Calculated properties

Q: What does r²SCANh give for YNbN2 in P63/mmc?
A: The calculated band-gap energy is 0.44 eV.

Task: estimate the r2SCAN result for NaCuHf2Se5 in Cmcm.
Answer: calculated band-gap energy 0.81 eV

Task: estimate the HSE06 result for spinel cadmium indium sulfide.
Answer: calculated band-gap energy 2.22 eV
In the lab, it shows a band gap of 2.3 eV (thiospinel, powder, UV-vis/NIR diffuse reflectance).

Task: estimate the r2SCAN result for monoclinic Ba$_2$Ag$_2$Te$_3$ in C2/m, no. 12.
Answer: calculated band-gap energy 1.62 eV

Q: What does DD-r²SCANH with spin-orbit coupling give for monoclinic Bi$_2$W$_3$O$_{10}$(TeO$_3$)$_2$ in C2/c, no. 15?
A: The calculated band-gap energy is 4.37 eV.

Q: What does r2SCAN give for orthorhombic ScCd$_2$ in Cmcm, no. 63?
A: The calculated band-gap energy is 0.00 eV.

Q: What does r2SCAN give for orthorhombic AgNb$_{14}$O$_{36}$ in Immm, no. 71?
A: The calculated band-gap energy is 0.00 eV.

Task: estimate the HSE06 result for orthorhombic BaBi$_2$Nb$_2$O$_9$ (barium bismuth niobate) in Cmc2$_1$, no. 36.
Answer: calculated band-gap energy 3.61 eV
As measured, BaBi2Nb2O9 (I4/mmm) has a band gap of 3.3 eV (powder, UV-visible absorption edge).

Q: What does DD-RSH-CAM with spin-orbit coupling give for cubic Mg$_3$CdSe$_4$ in P-43m, no. 215?
A: The calculated band-gap energy is 3.67 eV.

Q: What does r²SCAN0 give for monoclinic ScMoO$_4$ in C2/m, no. 12?
A: The calculated band-gap energy is 2.79 eV.

Q: What does DD-RSH-CAM with spin-orbit coupling give for tetragonal Hf$_2$TiO$_6$ in P4$_2$/mnm, no. 136?
A: The calculated band-gap energy is 5.48 eV.

Task: estimate the r2SCAN result for monoclinic Zr$_6$Mn$_7$ in C2/m, no. 12.
Answer: calculated band-gap energy 0.00 eV

Q: What does r²SCAN+rVV10 give for cubic Sn (tin) in F-43m, no. 216 (without spin polarization)?
A: The calculated band-gap energy is 0.00 eV.
Experiment gives Sn (α (gray tin), Fd-3m) a band gap of 0.0 eV (zero-gap).

Task: estimate the HSE06 result for rhombohedral Bi$_3$SbSe$_6$ in R-3m, no. 166 (remark: without spin-orbit coupling).
Answer: calculated band-gap energy 0.61 eV

Q: What does HSE06 give for Cu2HgSiSe4 in Pmn21?
A: The calculated band-gap energy is 1.08 eV.

Task: estimate the r2SCAN result for monoclinic Cs$_4$ZrTe$_4$ in C2/c, no. 15.
Answer: calculated band-gap energy 2.60 eV

Task: estimate the r2SCAN result for monoclinic Pd$_8$InAl$_2$ in C2/m, no. 12.
Answer: calculated band-gap energy 0.00 eV

Task: estimate the HSE06 with spin-orbit coupling result for trigonal SrZn$_2$Sb$_2$ in P-3m1, no. 164.
Answer: calculated band-gap energy 0.12 eV
When it is measured, the band gap is 0.27 eV (polycrystal, thermal gap from the Seebeck maximum).

Task: estimate the r²SCAN+rVV10 result for orthorhombic SrNdCuS$_3$ in Pnma, no. 62 (remark: 4f levels left out).
Answer: calculated band-gap energy 1.38 eV
When it is measured, the band gap is 1.94 eV (powder, diffuse reflectance).

Task: estimate the r²SCANh result for Ir7VN16 in P1.
Answer: calculated band-gap energy 0.00 eV

Q: What does an optimally tuned hybrid with spin-orbit coupling give for monoclinic CsTaI$_6$ in C2/c, no. 15?
A: The calculated band-gap energy is 1.85 eV.

Task: estimate the an optimally tuned hybrid with spin-orbit coupling result for hexagonal BaGeSi$_3$O$_9$ in P-6c2, no. 188.
Answer: calculated band-gap energy 7.79 eV

Task: estimate the r²SCAN+rVV10 result for orthorhombic SrSn$_3$Sb$_4$ in Pnma, no. 62.
Answer: calculated band-gap energy 0.00 eV

Q: What does HSE06 give for Ag2CdSiTeSe3 in P1?
A: The calculated band-gap energy is 1.76 eV.

Q: What does GW (G0W0@r²SCAN) give for monticellite (calcium magnesium orthosilicate) in Pnma, no. 62?
A: The calculated band-gap energy is 8.02 eV.

Task: estimate the HSE06 result for cubic In$_3$GaO$_6$ in Ia-3, no. 206.
Answer: calculated band-gap energy 2.79 eV

Task: estimate the r²SCANh result for cubic MgPtBi in F-43m, no. 216.
Answer: calculated band-gap energy 0.00 eV

Q: What does DD-RSH-CAM with spin-orbit coupling give for monoclinic XeTe$_2$O$_2$F$_{10}$ in P2$_1$/c, no. 14?
A: The calculated band-gap energy is 7.19 eV.

Q: What does HSE06 give for SnSiS4 in I-4?
A: The calculated band-gap energy is 3.38 eV.

Task: estimate the r²SCAN0 result for triclinic Sr$_{16}$GeSi$_7$O$_{32}$ in P1, no. 1.
Answer: calculated band-gap energy 7.48 eV

Q: What does r2SCAN give for Sr5ZrTi4O15 in R-3m?
A: The calculated band-gap energy is 2.43 eV.
Measurements on SrTi0.8Zr0.2O3 (alloy, Pm-3m) find a band gap of 3.19 eV (nanostructure, UV-visible absorption onset).

Task: estimate the evGW0 result for orthorhombic InAlN$_2$ in Pmc2$_1$, no. 26.
Answer: calculated band-gap energy 2.94 eV
In the lab, Al0.5In0.5N (alloy, wurtzite, P63mc) shows an optical gap of 2.56 eV (film, sputtered on sapphire, degenerate n-type 10^20-10^21 cm-3, Burstein-Moss shifted).